At the LDA level, SnNi₃(100) in Pmmn (10.5 Å film) (remark: doubtful) shows an electronic DOS in a window of about ±0.2 eV centered on the Fermi energy of 0.902 states/eV per atom.
When SbSI (Pnma) is measured, the band gap is 1.88 eV. At the LDA level, SbSI in Pnma shows a calculated band gap of 1.44 eV.
In experiments on Al2O3 (R-3c), the volume is 8.53 Å³/atom (diffraction). At the PBE level, Al₂O₃ in Pnnm shows a cell volume per atom of 13.8 Å³ per atom.
According to PBEsol, CuAl(112̄0) in P6̄m2 (8.3 Å film) has a vacuum work function of 4.18 eV.
According to r2SCAN, the (11-20) surface of wurtzite InSb in P63mc (4.6 Å film) has an average nearest-neighbor distance of 2.788 angstrom, a height difference between the highest and lowest nuclei in the film of 2.911 angstrom and a minimum distance between any two atoms of 2.788 angstrom.
At the PBE+D3(BJ) level, a freestanding sheet of Sb₄SSe₂Te₃ in Cm (1 layer) (remark: doubtful) shows an ionization energy of 4.84 eV.
According to r2SCAN, AlMoSi(0001) in P3₂12 (6.6 Å film) has a vacuum work function of 4.14 eV.
According to PBE+D3(BJ), the neutral Sb self-interstitial in BiSbTe₂ in P3m1 (36-atom cell, from the pure elements) (remark: doubtful) has a ΔE_f of 2.20 eV.
According to WC, CaCu5-type Ni₅La has an electronic DOS in a window of about ±0.4 eV centered on the Fermi energy of 1.128 states/eV per atom, a spin polarization near E_F of -31.76 % and a max. atomic spin moment m_s of 0.357 Bohr magnetons.
At the PBEsol level, a Nb dopant on a Mo site in MoWN₂ in Pmm2 (1 in 8) shows a cell parameter a of 2.851 angstrom, a cell length b of 2.851 angstrom, a lattice parameter c of 4.951 angstrom, an average distance from the dopant site to its 6 nearest neighbors of 2.186 angstrom and a ΔV_atom/V_atom of 0.395 %.
At the PBE level, Tl₆TeO₆(0001) in R3̄ (11.2 Å film) shows an ionization energy of 4.30 eV.
According to PBE+D3(BJ), As substituting for S (site 1 of 5) in Hf2Sn2Se3S5 in P1 (1 in 10) has a cell parameter a of 3.699 angstrom, a cell length b of 6.400 angstrom, a lattice parameter c of 12.27 angstrom, an average distance from the dopant site to its 3 nearest neighbors of 2.669 angstrom and a ΔV_atom/V_atom of -1.563 %.